[HSE06] K2Pu2VS6 (space group C2/m): calculated minimum direct energy gap = 0.54 eV
[r2SCAN+U] Co2OF3 (space group #12): calculated minimum direct energy gap = 1.27 eV
[r2SCAN] α-PbF2 (space group #62): calculated minimum direct energy gap = 5.01 eV, calculated band gap including spin-orbit coupling = 4.39 eV; vs experiment: PbF2 (CaF2 type, Fm-3m): band gap 5.0 eV (approximate); PbF2 (cubic, Fm-3m): band gap 5.0 eV
[HSE06] SbSeF (space group P3m1): calculated minimum direct energy gap = 1.21 eV, calculated band gap including spin-orbit coupling = 1.08 eV, calculated spin-orbit-corrected direct band-gap energy = 1.11 eV
[r2SCAN] SrCdTi2O6 (space group #15): calculated minimum direct energy gap = 3.93 eV
[HSE06] InCl5 (space group #10): calculated minimum direct energy gap = 3.19 eV, calculated band gap including spin-orbit coupling = 3.14 eV
[r2SCAN+rVV10] HgZn2Br6 (space group #15): calculated minimum direct energy gap = 2.44 eV, calculated band gap including spin-orbit coupling = 2.29 eV
[HSE06] Rb2Au2SeS (space group #38): calculated minimum direct energy gap = 3.07 eV, calculated band gap including spin-orbit coupling = 2.66 eV, calculated spin-orbit-corrected direct band-gap energy = 2.95 eV
[HSE06] FrEuMnSe3 (space group #63): calculated minimum direct energy gap = 0.45 eV
[r2SCAN+rVV10] RbNaThBr6 (space group #163): calculated minimum direct energy gap = 4.58 eV, calculated band gap including spin-orbit coupling = 4.39 eV
[HSE06] AgCoAsO4 (space group #82): calculated minimum direct energy gap = 3.23 eV
[HSE06] ZnNiO2 (space group #166): calculated minimum direct energy gap = 3.37 eV
[HSE06] Li2CaNbF8 (space group I-4): calculated minimum direct energy gap = 3.24 eV
[HSE06] CsLiLa2S4 (space group #63): calculated minimum direct energy gap = 2.89 eV, calculated band gap including spin-orbit coupling = 2.84 eV
[r2SCAN] VSb (space group #62): calculated minimum direct energy gap = 0.43 eV, calculated band gap including spin-orbit coupling = 0.40 eV
[HSE06] CsLiTlSb (space group #160): calculated minimum direct energy gap = 1.20 eV, calculated band gap including spin-orbit coupling = 0.56 eV, calculated spin-orbit-corrected direct band-gap energy = 0.85 eV
[HSE06] YSc2IrO8 (space group #65): calculated minimum direct energy gap = 0.81 eV
[HSE06] Cs3ScBi2 (space group #72): calculated minimum direct energy gap = 0.93 eV, calculated band gap including spin-orbit coupling = 0.74 eV, calculated spin-orbit-corrected direct band-gap energy = 0.74 eV
[HSE06] Cs3Mg2Br5Cl2 (space group I4/mmm): calculated minimum direct energy gap = 4.89 eV, calculated band gap including spin-orbit coupling = 4.54 eV
[HSE06] SrCu2GeSe4 (space group #40): calculated minimum direct energy gap = 1.85 eV, calculated band gap including spin-orbit coupling = 1.70 eV
[r2SCAN] InS (space group #160): calculated minimum direct energy gap = 1.50 eV; vs experiment: InS (orthorhombic, Pnnm): smallest direct gap 2.58 eV (single crystal, 10 K, optical absorption)
[HSE06] LaAg2F11 (space group Ibam): calculated minimum direct energy gap = 1.94 eV, calculated band gap including spin-orbit coupling = 1.94 eV
[HSE06] V5O12 (space group #14): calculated minimum direct energy gap = 1.99 eV
[HSE06] IrCdTlH6 (space group #149): calculated minimum direct energy gap = 3.03 eV, calculated band gap including spin-orbit coupling = 1.92 eV, calculated spin-orbit-corrected direct band-gap energy = 2.53 eV